Simulation summary

SnGeSi2O8 (Cmm2), (100) in-plane biaxial strain of -0.8% / PBEsol / computed minimum direct band gap 2.558 eV
3C-SiC (F-43m) / HSEsol / computed minimum direct band gap 5.701 eV [experimental value: smallest direct gap 6.0 eV (3C, 298 K)]
Al3PAsSb (P3m1) / r2SCAN+rVV10 / computed minimum direct band gap 1.100 eV
Lu4AlNbO10 (Cc), -3.6% biaxial strain in the (100) plane / HSEsol / computed minimum direct band gap 4.973 eV
ZnMg3Se4 (P4/mmm) / optB88-vdW / computed minimum direct band gap 0.882 eV
BC2P (P2221) / GW (G₀W₀@PBE) / computed minimum direct band gap 1.545 eV
MoWS4 (Pmma) / PBE+D3(BJ) / computed minimum direct band gap 1.436 eV [experimental value: MoWS4 (alloy, P63/mmc): smallest direct gap 1.92 eV (80 K, reflectance)]
TlGaTe2 (thallium gallium ditelluride) (I4/mcm) / GLLB-SC / computed minimum direct band gap 1.305 eV